Computed values

## Cl9Cs3Ru2 (P63/mmc)
r2SCAN+rVV10 results
formation energy per atom: -1.57 eV atom⁻¹

## GdS2 (P21/c)
r²SCAN results
mean atomic volume: 20.7 A^3/atom

## CoF6K2Pd (P-1), transition: Curie
r2SCAN+U fit to orders results
mean-field Curie temperature from energy mapping: 522 K

## As3Mn2O12Pr (P3)
r²SCAN results
formation energy per atom: -1.92 eV atom⁻¹

## Fe5Li2S8 (P2)
r²SCAN results
mass per unit volume: 3.03 g/cc
energy above the convex hull of competing phases: 19 meV atom⁻¹
E_coh per atom: 4.07 eV atom⁻¹

## CuZn (Cmmm)
r²SCAN results
mass per unit volume: 8.60 g/cc
energy above the convex hull of competing phases: 12 meV atom⁻¹
E_coh per atom: 2.78 eV atom⁻¹
density of states at the Fermi level: 0.25 per eV per atom
experiment: CuZn (zhanghengite, Pm-3m): density = 8.32 g/cm³ (calculated from X-ray cell)

## H3LiLu (P63/mmc)
r²SCAN results
mass per unit volume: 6.06 g/cc
energy above the convex hull of competing phases: 115 meV atom⁻¹
E_coh per atom: 3.11 eV atom⁻¹
density of states at the Fermi level: 0.20 per eV per atom

## S2TeTm2 (Immm)
PBEsol, harmonic results
lowest Γ-point optical phonon frequency (PBEsol, negative if imaginary): 34 cm-1
highest zone-centre vibrational frequency in PBEsol neglecting LO–TO splitting: 313 cm-1
lowest phonon frequency at cell-doubling q-points (PBEsol, negative if imaginary): 13 cm-1
PBEsol minimum phonon frequency ω_min (negative if imaginary, otherwise set to 0): 0 cm-1
highest phonon frequency calculated with PBEsol: 342 cm-1
average phonon frequency (PBEsol): 155 cm-1

## Cs2KAlAs2 (Ibam), gap: HSE06, wavelength: 589, thickness: 500
an independent-particle absorption spectrum (r2SCAN+rVV10, shifted to HSE06's gap) results
computed absorption onset offset E_onset − Eg: 0.41 eV
polarization-dependent absorption edge shift: 0.15 eV
absorption coefficient at 589 nm: 3.38 per μm
theoretical maximum solar cell efficiency for a film 500 nm thick: 17.7 %
optical constant n at 589 nm: 3.05
birefringence (λ = 589 nm): 0.103

## AlF4Na (P2/c)
r²SCAN results
net magnetization: 0.00 μ_B/atom

## CaAlO(BO3) (Ccc2)
r²SCAN results
net magnetization: 0.00 μ_B/atom

## HfNiH (Cmcm)
r²SCAN results
formation energy per atom: -0.43 eV atom⁻¹

## AsF6K (P-31c)
r2SCAN, harmonic results
lowest Γ-point optical phonon frequency (r2SCAN, negative if imaginary): -26 cm-1
largest vibrational wavenumber at the Brillouin-zone centre (r2SCAN, LO shift omitted): 734 cm-1
lowest r2SCAN vibrational frequency among modes that double the unit cell (negative for an imaginary mode): -31 cm-1
largest-magnitude imaginary frequency in the r2SCAN phonon spectrum (shown as negative, 0 if none): -31 cm-1
maximum phonon wavenumber at the r2SCAN level: 735 cm-1
experiment: AsF6K (R-3): highest zone-centre phonon = 703 cm⁻¹ (powder, infrared absorption)

## Mn2Zn (P6/mmm)
GGA-PBE results
computed band gap: 0.00 eV

## NaAgSe (P4/nmm)
HSEsol results
mean atomic volume: 21.2 A^3/atom

## Br9In3Rb2 (P-3m1)
r2SCAN+rVV10 results
net magnetization: 0.00 μ_B/atom

## LiSiZr (Pnma)
GGA-PBE results
mean atomic volume: 16.2 A^3/atom

## BCo3O6 (P21)
r2SCAN+U results
net magnetization: 0.00 μ_B/atom

## Ca2FeRuB2 (P-4m2)
r2SCAN+rVV10 results
mean atomic volume: 18.8 A^3/atom

## Se6Br3Cl (P1)
r2SCAN+D4 results
mean atomic volume: 29.3 A^3/atom

## CdNa2O2 (Cc)
HSE results
computed direct gap Eg^dir: 2.16 eV

## calcite-type BInO3
r2SCAN+rVV10 results
shear modulus G: 78 GPa
Young's modulus: 204 GPa

## Cl6CuRb2Rh (Cc), no spin
HSEsol results
formation energy per atom: -1.35 eV atom⁻¹

## CoGa3Nd3Ni2 (P-6)
GGA-PBE results
formation energy per atom: -0.48 eV atom⁻¹

## Cu2Ge2U (I4/mmm)
r²SCAN results
formation energy per atom: -0.34 eV atom⁻¹

## LiNb3O6 (Immm)
r²SCAN results
mass per unit volume: 5.43 g/cc
energy above the convex hull of competing phases: 19 meV atom⁻¹
E_coh per atom: 6.49 eV atom⁻¹
density of states at the Fermi level: 0.07 per eV per atom

## F3HfSe2Y (Imm2)
r²SCAN results
formation energy per atom: -3.02 eV atom⁻¹

## AuF4Rb (I4/mcm)
r2SCAN+rVV10 results
bulk elastic modulus: 27 GPa

## hexagonal CdTe
GGA-PBE results
net magnetization: 0.00 μ_B/atom

## BaBi2O4 (P21/m)
r²SCAN results
formation energy per atom: -1.74 eV atom⁻¹

## Mn4Pd3Ru (I4/mmm)
r²SCAN results
mean atomic volume: 14.4 A^3/atom

## SbSe2Tl (P-1)
r²SCAN results
net magnetization: 0.00 μ_B/atom